DFT results

rock-salt calcium monoselenide by DFT-PBEsol -> ν_VRH 0.228, polycrystalline longitudinal sound velocity 5.023 km s⁻¹, S-wave velocity of the polycrystalline material 2.983 km s⁻¹, θ_D from the mean sound velocity 334.8 K
Mg2PbO4 (Fd-3m) by DFT (LDA) -> ν_VRH 0.302, polycrystalline longitudinal sound velocity 5.956 km s⁻¹, S-wave velocity of the polycrystalline material 3.172 km s⁻¹, θ_D from the mean sound velocity 467.5 K
AgSe3 (Im-3m) by MACE-MPA-0 (machine-learned potential) -> ν_VRH 0.306, polycrystalline longitudinal sound velocity 3.843 km s⁻¹, S-wave velocity of the polycrystalline material 2.033 km s⁻¹, θ_D from the mean sound velocity 242.0 K
Ge5C3 (P-43m) by DFT (r2SCAN) -> ν_VRH 0.193, Vickers hardness H_V from an empirical formula 16.30 GPa, polycrystalline longitudinal sound velocity 7.020 km s⁻¹, S-wave velocity of the polycrystalline material 4.332 km s⁻¹, θ_D from the mean sound velocity 584.7 K
AlGa3Sb4 (P-43m) by DFT-PBE (remark: doubtful) -> ν_VRH 0.245, Vickers hardness H_V from an empirical formula 4.354 GPa, polycrystalline longitudinal sound velocity 4.125 km s⁻¹, S-wave velocity of the polycrystalline material 2.398 km s⁻¹, θ_D from the mean sound velocity 255.1 K
CsCl-type LaZn by DFT-PBE -> ν_VRH 0.273, polycrystalline longitudinal sound velocity 3.545 km s⁻¹, S-wave velocity of the polycrystalline material 1.982 km s⁻¹, θ_D from the mean sound velocity 219.8 K
rock-salt hafnium mononitride by DFT (r2SCAN) -> ν_VRH 0.256, polycrystalline longitudinal sound velocity 6.044 km s⁻¹, S-wave velocity of the polycrystalline material 3.461 km s⁻¹, θ_D from the mean sound velocity 505.9 K [measured: Poisson's ratio = 0.25 (cubic), Debye temperature = 421 K (calorimetric)]
gold (Fm-3m) by MACE-MPA-0 (machine-learned potential) -> ν_VRH 0.431, polycrystalline longitudinal sound velocity 2.985 km s⁻¹, S-wave velocity of the polycrystalline material 1.038 km s⁻¹, θ_D from the mean sound velocity 133.8 K [measured: Poisson's ratio = 0.42 (fcc, as drawn), longitudinal speed of sound = 3240 m/s (293 K, hard-drawn), transverse speed of sound = 1.2 km/s (approximate), Debye temperature = 165 K (fcc, 0 K, calorimetric)]
scandium (Fm-3m) by DFT-PBEsol -> ν_VRH 0.296, polycrystalline longitudinal sound velocity 5.293 km s⁻¹, S-wave velocity of the polycrystalline material 2.849 km s⁻¹, θ_D from the mean sound velocity 330.4 K [measured: Sc (P63/mmc): longitudinal speed of sound = 5.57 km/s (polycrystal, transducer transit time), transverse speed of sound = 3.07 km/s, Debye temperature = 360 K (calorimetric, low-temperature limit); Sc (hcp, α, P63/mmc): Poisson's ratio = 0.279 (298 K)]
B2 cobalt monoaluminide (Pm-3m) by DFT (r2SCAN) -> ν_VRH 0.215, polycrystalline longitudinal sound velocity 7.798 km s⁻¹, S-wave velocity of the polycrystalline material 4.700 km s⁻¹, θ_D from the mean sound velocity 690.5 K [measured: Debye temperature = 630 K (calorimetric, adiabatic low-temperature calorimetry)]
alpha-aluminium by DFT-PBE -> ν_VRH 0.345, polycrystalline longitudinal sound velocity 6.445 km s⁻¹, S-wave velocity of the polycrystalline material 3.134 km s⁻¹, θ_D from the mean sound velocity 411.6 K [measured: Poisson's ratio = 0.33 (cast), longitudinal speed of sound = 6220 m/s, transverse speed of sound = 3.04 km/s (approximate), Debye temperature = 420 K (cubic)]
Li6CdCl8 (Fm-3m) by SevenNet-0+D3(BJ) (machine-learned potential) -> ν_VRH 0.265, polycrystalline longitudinal sound velocity 5.070 km s⁻¹, S-wave velocity of the polycrystalline material 2.867 km s⁻¹, θ_D from the mean sound velocity 364.1 K
zinc-blende SnGe by DFT-PBEsol -> ν_VRH 0.257, polycrystalline longitudinal sound velocity 4.113 km s⁻¹, S-wave velocity of the polycrystalline material 2.352 km s⁻¹, θ_D from the mean sound velocity 254.7 K
Zn4SnSiO8 (F-43m) by MACE-MPA-0+D3(BJ) (machine-learned potential) -> ν_VRH 0.373, polycrystalline longitudinal sound velocity 6.293 km s⁻¹, S-wave velocity of the polycrystalline material 2.836 km s⁻¹, θ_D from the mean sound velocity 429.2 K
YCuZn2 (Fm-3m) by DFT-PBE -> ν_VRH 0.401, polycrystalline longitudinal sound velocity 3.829 km s⁻¹, S-wave velocity of the polycrystalline material 1.559 km s⁻¹, θ_D from the mean sound velocity 202.7 K
fcc elemental silver by optB88-vdW -> ν_VRH 0.364, polycrystalline longitudinal sound velocity 3.584 km s⁻¹, S-wave velocity of the polycrystalline material 1.656 km s⁻¹, θ_D from the mean sound velocity 211.9 K [measured: Poisson's ratio = 0.367 (293 K, isotropic aggregate), longitudinal speed of sound = 3.7 km/s, transverse speed of sound = 1610 m/s (298 K), Debye temperature = 215 K (fcc, 298 K)]
rock-salt tin monoarsenide (Fm-3m) by DFT (r2SCAN) -> ν_VRH 0.285, polycrystalline longitudinal sound velocity 4.231 km s⁻¹, S-wave velocity of the polycrystalline material 2.320 km s⁻¹, θ_D from the mean sound velocity 267.7 K [measured: Debye temperature = 235 K (calorimetric)]
fcc copper by PW91 -> ν_VRH 0.342, polycrystalline longitudinal sound velocity 4.999 km s⁻¹, S-wave velocity of the polycrystalline material 2.451 km s⁻¹, θ_D from the mean sound velocity 360.2 K [measured: Poisson's ratio = 0.343 (A1 (fcc)), longitudinal speed of sound = 5.01 km/s (298 K), transverse speed of sound = 2.27 km/s (298 K), Debye temperature = 310 K (fcc, 298 K)]
Zn3As2P4 (P-43m) by PET-MAD-S 1.6 (machine-learned potential) -> ν_VRH 0.364, polycrystalline longitudinal sound velocity 4.767 km s⁻¹, S-wave velocity of the polycrystalline material 2.204 km s⁻¹, θ_D from the mean sound velocity 272.8 K
MgAl2Se4 (Fd-3m) by SevenNet-l3i5 (machine-learned potential) -> ν_VRH 0.331, polycrystalline longitudinal sound velocity 4.875 km s⁻¹, S-wave velocity of the polycrystalline material 2.450 km s⁻¹, θ_D from the mean sound velocity 288.8 K
Pb2TiSnO6 (Fm-3m) by DFT (LDA) -> ν_VRH 0.345, polycrystalline longitudinal sound velocity 5.604 km s⁻¹, S-wave velocity of the polycrystalline material 2.728 km s⁻¹, θ_D from the mean sound velocity 392.6 K
FePtNi2 (Pmmm) by DFT-PBEsol -> ν_VRH 0.330, polycrystalline longitudinal sound velocity 5.223 km s⁻¹, S-wave velocity of the polycrystalline material 2.631 km s⁻¹, θ_D from the mean sound velocity 384.4 K
Li3TlSe3 (Pm-3m) by PET-MAD-S 1.6 (machine-learned potential) -> ν_VRH 0.266, polycrystalline longitudinal sound velocity 3.825 km s⁻¹, S-wave velocity of the polycrystalline material 2.160 km s⁻¹, θ_D from the mean sound velocity 246.3 K
In (Fm-3m) by DFT-PBE -> ν_VRH 0.423, polycrystalline longitudinal sound velocity 2.453 km s⁻¹, S-wave velocity of the polycrystalline material 0.897 km s⁻¹, θ_D from the mean sound velocity 100.3 K [measured: In (A6 (tetragonal), I4/mmm): transverse speed of sound = 710 m/s; In (I4/mmm): longitudinal speed of sound = 2.5 km/s; In (tetragonal): Poisson's ratio = 0.45 (polycrystal, derived from measured elastic moduli); In (tetragonal, I4/mmm): Debye temperature = 108 K (0 K, calorimetric)]